First-principles data

| Formula | Symmetry | System | Functional | Average volume per atom [Å^3/atom] | lab value |
|---|---|---|---|---|---|
| orthorhombic Cu$_3$TaAs$_2$I$_2$ | Imm2 | - | PET-OMat-S (machine-learned potential) | 25.9 | - |
| fcc Co | - | - | LAK | 11.6 | volume 11.13 Å³/atom (diffraction) |
| CuAu-ordered AlGaAs2 | P-4m2 | - | PBE+D3(BJ) | 22.9 | - |
| rhombohedral BiCoO$_3$ | R3c | -1% equibiaxial strain in (0001) | DFT-PBEsol | 10.8 | - |